cubic K4 Si23 (Pm-3n) was studied in DFT-LDA, where its volume equals 19.6 Å³/atom. In the lab, it shows a volume of 20.24 Å³/atom (diffraction). EuCd2P2 (P-3m1) was studied in DFT (r2SCAN), where its formation energy equals -0.76 eV/atom. Sr2Nb2O7 (Cmc21) was studied in BLYP, where its electronic permittivity equals 4.51. Within hybrid DFT (HSE06), B4C (Cm) is found to have a calculated band gap of 3.81 eV. In the lab, B4C (icosahedral, R-3m) shows a band gap of 2.0 eV. Within r2SCAN+rVV10, Ni3(BO3)2 (Pnnm) is found to have a cohesive energy of 5.89 eV per atom. Within MS2, rhombohedral Cd1 Cl2 (R-3m) is found to have a volume of 26.7 Å³/atom. In experiments on it, the volume is 24.94 Å³/atom (diffraction). spinel CoCr2O4 (Fd-3m) was studied in vdW-DF-cx, where its net magnetic moment equals 0.00 μB/atom. Experimentally, CoCr2O4 (Fd-3m) has a saturation moment per atom of 0.0257 μB (spinel, 0 K). Within hybrid DFT (HSE06), monoclinic Gd1 H2 N1 O5 (P2_1) is found to have a formation energy of -1.52 eV/atom. cubic B6 Y1 (Pm-3m) was studied in rVV10, where its formation energy equals -0.40 eV/atom. orthorhombic Al1 Pd2 (Pnma) was studied in DFT (PBEsol), where its volume equals 14.1 Å³/atom. Within B3LYP, Ga2SnGeS6 (Fdd2) is found to have a volume of 26.6 Å³/atom. Experiment gives it a volume of 23.79 Å³/atom (298 K, diffraction). orthorhombic B6 La1 Ni12 (Cmc2_1) was studied in vdW-DF2, where its spin moment of Ni equals 0.00 μB. orthorhombic Ga1 Gd4 S9 Sb1 (Aea2) was studied in DFT-LDA, where its net magnetic moment equals 0.00 μB/atom. zinc-blende AlAs (F-43m) was studied in BLYP, where its static dielectric constant equals 11.7. Experiment gives AlAs (F-43m) a static permittivity of 10.06 (300 K). Within r2SCAN+rVV10, orthorhombic Ag2 Nb1 P2 S8 (Pnma) is found to have a lattice constant a of 12.211 Å, a lattice constant b of 26.507 Å and a lattice constant c of 6.747 Å. When it is measured, a = 12.219, b = 26.372, c = 6.752 Å (diffraction, on the paper's own axes). monoclinic K2 O5 Si2 (Cc) was studied in r2SCAN+rVV10, where its volume equals 14.9 Å³/atom. In experiments on K2 O5 Si2 (Cc), the volume is 15.15 Å³/atom (150 K, diffraction). monoclinic Br2 La1 S2 Sb1 (P2_1/c) was studied in PBE+D3, where its volume equals 27.4 Å³/atom. As measured, it has a volume of 28.48 Å³/atom (diffraction). Within BEEF-vdW, monoclinic In4 P6 S18 (P2_1/c) is found to have a formation energy of -0.38 eV/atom. hexagonal C1 Re2 (P6_3/mmc) was studied in optB88-vdW, where its isotropic shear modulus equals 258 GPa, its isotropic Young's modulus equals 635 GPa, its isotropic Poisson's ratio equals 0.233, its elastic constant C11 equals 707 GPa, its elastic constant C12 equals 221 GPa and its elastic constant C13 equals 203 GPa. Within r2SCAN0, orthorhombic Bi1 I1 Se1 (Pnma) (on the r2SCAN+rVV10 structure) is found to have a calculated least direct gap of 3.03 eV. As measured, Bi1 I1 Se1 (Pnma) has a smallest direct gap of 1.39 eV (film, room-temperature photoluminescence peak). orthorhombic B4 Mn3 (Immm) was studied in rVV10, where its volume equals 8.0 Å³/atom. In experiments on B4 Mn3 (Immm), the volume is 8.24 Å³/atom (diffraction). orthorhombic Ba1 O5 Y2 Zn1 (Pnma) was studied in r2SCAN+D3, where its static dielectric constant equals 18.6. In experiments on it, the static permittivity is 15.4 (ceramic, at 10 GHz). rutile MnF2 was studied in HSEsol, where its highest phonon at Γ with LO-TO splitting equals 501 cm⁻¹. Within r2SCAN0, defect chalcopyrite CdIn2Te4 (on the r2SCAN+rVV10 structure) is found to have a calculated least direct gap of 2.53 eV. Experiment gives it a smallest direct gap of 1.25 eV.